First-principles data

The (001) surface of CaZnP [C2/m] (12.5-Å-thick slab) was studied in HSE06, where its calculated band gap E$_g$ equals 1.36 eV.
A Ti-for-In substitution (TiIn) in thortveitite-type indium disilicate (1 in every 8 substituted) was studied in PBEsol (remark: doubtful: the moment doesn't fit the electron count, so bands are partly filled on this k-mesh), where its calculated largest gap near E$_F$ equals 2.972 eV and its calculated occupied-unoccupied gap equals 0.000 eV.
BaSrAu$_6$Ga$_4$ [P6/mmm] was studied in PBEsol, where its average volume per atom equals 20.5 Å3/atom.
Within PBEsol, a Sn-for-Fe substitution (SnFe) in SrAcFeO$_4$ [I4mm] (1 in every 5 substituted) is found to have a density of electronic states g(E) within roughly 0.4 eV on either side of the Fermi level of 0.274 states/eV per atom, a spin polarisation near the Fermi level of -57.96 %, a total magnetic moment per cell of 15.07 Bohr magnetons and a maximum site-projected spin moment of 3.030 Bohr magnetons.
In the lab, BaIn2O4 (monoclinic, P21/c) shows a band gap of 2.8 eV (powder, diffuse reflectance). Within TASK, BaIn$_2$O$_4$ [Fd$\bar{3}$m] is found to have a calculated largest gap near E$_F$ of 3.191 eV and a calculated occupied-unoccupied gap of 3.191 eV.
A neutral Ni-on-W antisite (NiW) in WCoNi$_2$ [I$\bar{4}$m2] (supercell size: 32 atoms) was studied in r2SCAN, where its avg. 1NN radial relaxation around the defect (+ outward, − inward) equals -0.022 Å and its maximum change in position of a host atom equals 0.046 Å.
Within HSE06, the (110) surface of lead hafnate [C2/m] (14.9-Å-thick slab) is found to have an avg. NN distance r$_{NN}$ of 2.083 Å, a vertical distance between the film's topmost and bottommost nuclei of 14.00 Å and a minimum interatomic distance of 1.948 Å.
Within MVS, the (10$\bar{1}$1) surface of Ta$_7$Rh$_6$ [R$\bar{3}$m] (13.3-Å-thick slab) is found to have a workfunction of 4.25 eV.
Within r2SCAN, a neutral Y-on-La antisite (YLa) (site 3 of 5) in La$_{12}$Y$_3$Sc [P4/mmm] (supercell size: 32 atoms) is found to have a density of electronic states g(E) within roughly 0.4 eV on either side of the Fermi level of 1.433 states/eV per atom.
Within PET-OMAD-S (machine-learned potential), Sc$_2$PtSn [P4/mmm] is found to have a lowest ω$_{opt}$(Γ) (< 0 if imaginary) of 70.35 cm⁻¹.
A neutral H interstitial defect (H$_\text{i}$) in GeSi$_5$ [C222] (Si-rich case, periodic cell with 48 atoms) was studied in LDA (remark: doubtful: it includes the strain energy of another functional's geometry), where its E$_{form}$ equals 1.17 eV.
Within HSE06, a neutral Rh interstitial in Na2LiRhCl6 [R3] (30-atom cell) is found to have a calculated largest gap near E$_F$ of 1.713 eV, a calculated occupied-unoccupied gap of 1.713 eV, a total magnetic moment per cell of 1 Bohr magnetons and a maximum site-projected spin moment of 1.583 Bohr magnetons.
Within r2SCAN, the (100) surface of LaRhNiAl$_2$ [P4/nmm] (6.4-Å-thick slab) is found to have a workfunction of 3.74 eV.
W$_4$AlSe$_8$ [F$\bar{4}$3m] was studied in HSE06, where its calculated band gap E$_g$ equals 0.00 eV.
Within r2SCAN, the (100) surface of Fr$_4$RbBr$_5$ [Immm] (10.2-Å-thick slab) is found to have an IP of 5.51 eV.
A (110) film of Zr3RuO (about 9 Å thick (on the ordered crystal's own axes)) was studied in TASK, where its density of electronic states g(E) within roughly 0.2 eV on either side of the Fermi level equals 0.636 states/eV per atom.